Computed values

We ran HSE06 on HgMg2S6Zn3 (space group P3m1) and found that its theoretical minimum direct band gap is 2.103 eV.
When AgIn (space group P63/mmc) is calculated with r2SCAN, the calculated density is 8.134 g/cm^3, the average nearest-neighbor distance ⟨d_NN⟩ is 2.847 Å, the a-axis lattice constant is 4.305 Å, the lattice constant c is 5.666 Å and the average distance from the Ag site to its 8 nearest neighbors is 2.854 Å.
When Al2As3B2P (space group Cm) is calculated with PET-OMat-S+D3(BJ) (machine-learned potential), the wavenumber of the lowest-lying optical phonon at the Brillouin zone centre (negative if imaginary) is 86.85 1/cm.
When K3Au2Br (space group P4/mmm) is calculated with r2SCAN, the wavenumber of the lowest-lying optical phonon at the Brillouin zone centre (negative if imaginary) is 33.94 1/cm.
When BGaInSb3 (space group Imm2) is calculated with PBEsol, the compression modulus is 59 GPa.
We ran PBEsol on ClO4Sb2Sc (space group P4/mmm) (remark: without LO-TO splitting) and found that its highest Γ-point phonon frequency is 578 1/cm.
When TaRu2Si (space group P4/mmm) is calculated with rSCAN, the theoretical band gap E_g is 0.00 eV.
We ran PET-OMat-S (machine-learned potential) on CInTi2 (space group P63/mmc) (uniaxial strain ∥ [0001]: -0.75%) and found that its wavenumber of the lowest-lying optical phonon at the Brillouin zone centre (negative if imaginary) is 64.45 1/cm.
When AuBa4Cl2CuO4 (space group C2/m) is calculated with HSE06, the calculated density is 5.112 g/cm^3, the average nearest-neighbor distance ⟨d_NN⟩ is 2.357 Å, the a-axis lattice constant is 19.51 Å, the lattice parameter b is 4.279 Å, the lattice constant c is 7.410 Å and the angle between the a and c axes of the conventional cell is 97.20 °.
We ran MS0 on HgZn3Se2Te2 (space group Cm) and found that its hole eff. mass (directional harmonic avg.) is 0.149 mₑ.
We ran r2SCAN on Ba2LaTaO6 (space group C2/m) and found that its a-axis lattice constant is 10.53 Å, its lattice parameter b is 6.094 Å, its lattice constant c is 6.169 Å, its calculated density is 7.083 g/cm^3, its average nearest-neighbor distance ⟨d_NN⟩ is 2.180 Å and its angle between the a and c axes of the conventional cell is 125.1 °.
We ran AM05 on Ca9SeTe2 (space group C2/m) (remark: doubtful: it includes the strain energy of another functional's geometry) and found that its E_form is -0.74 eV/atom.
We ran HSE06 on As2O5Si (space group Cmc21) (remark: doubtful: this method may have relaxed the cell to another structure than the given one) and found that its wavenumber of the lowest-lying optical phonon at the Brillouin zone centre (negative if imaginary) is 27.64 1/cm.
When BiSbNb2O8 (space group P-1) is calculated with r2SCAN, the hole eff. mass (directional harmonic avg.) is 1.831 mₑ, the maximum zone-centre phonon frequency ω_max of the modelled cell is 895.3 1/cm and the enthalpy of mixing ΔH_mix from the P-1 end members BiNbO4 and SbNbO4 is -6.247 meV/atom.
When Ga2MnO2S2 (space group C2) is calculated with r²SCAN+SOC (remark: not the ground state), the total magnetic moment per atom is 0.71 μB/atom.
When Mg3O4Zn (space group Pmmm) is calculated with PBEsol, the E_form is -2.43 eV/atom.
When AgCl3Li2 (space group Immm) is calculated with BEEF-vdW (remark: doubtful: the result may have an error that comes from the set-up or the analysis; without LO-TO splitting), the highest Γ-point phonon frequency is 416 1/cm.
When La2O6PbSr (space group R-3) (with the lattice vectors of SrLa2SnO6) is calculated with PBEsol, the static ε_r is 21.9.
We ran PET-OMat-S (machine-learned potential) on HfMoRhZr (space group P4mm) (at 9 GPa) (remark: without LO-TO splitting) and found that its highest Γ-point phonon frequency is 223 1/cm.
We ran r2SCAN on SnGe4 (space group R3m) (+0.8% uniaxial strain along [0001]) (remark: without LO-TO splitting) and found that its highest Γ-point phonon frequency is 278 1/cm.
We ran r²SCAN+rVV10 on AuNi (space group P4/nmm) and found that its total magnetic moment per atom is 0.34 μB/atom.
We ran BEEF-vdW on As2HfRh2Zr (space group P-4m2) and found that its Debye characteristic temperature from elastic data is 302.8 K.
We ran LDA on CoAs (space group Pnma) and found that its volume per atom is 12.6 Å3/atom. As measured, it has a volume of 13.52 Å³/atom (diffraction).
When CdPSb (space group C2) is calculated with PET-MAD-S 1.6 (machine-learned potential), the E_form is -0.06 eV/atom.